Simulation summary

crystal & space group & case & functional & theoretical smallest direct gap [eV] & experiment \\
\hline
Zn2MgO3 & P3m1, #156 & P3m1 atomic arrangement with 17% mixed pairs & PBE0@PBE & 3.753 & Zn2MgO3 (alloy, P63mc): band gap 3.99 eV (film, optical transmission) \\